Within rVV10, hcp Mg in P6₃/mmc (remark: without LO-TO splitting) is found to have a maximum zone-center phonon frequency (no LO-TO splitting) of 255 cm-1. In experiments on it, the highest zone-centre phonon is 7.23 THz (hcp, 290 K, Γ3+ mode, from force-constant fit to measured phonon data).

Within hybrid DFT (HSE06), zinc-blende AlN (remark: without LO-TO splitting) is found to have a maximum zone-center phonon frequency (no LO-TO splitting) of 665 cm-1. In the lab, AlN (F-43m) shows a highest zone-centre phonon of 646 cm⁻¹ (film, infrared spectroscopic ellipsometry).

Within RPBE, CuAs2O4 in P42/mbc (remark: it relaxed far from the starting structure; without LO-TO splitting) is found to have a maximum zone-center phonon frequency (no LO-TO splitting) of 730 cm-1. In experiments on it, the highest zone-centre phonon is 810 cm⁻¹ (micro-Raman).

Within PET-OMat, harmonic, on a structure that the potential relaxed and DFT didn't, β-Nb₃Br₈ (remark: without LO-TO splitting) is found to have a maximum zone-center phonon frequency (no LO-TO splitting) of 291 cm-1. Experimentally, it has a highest zone-centre phonon of 310 cm⁻¹ (300 K, polarized Raman scattering).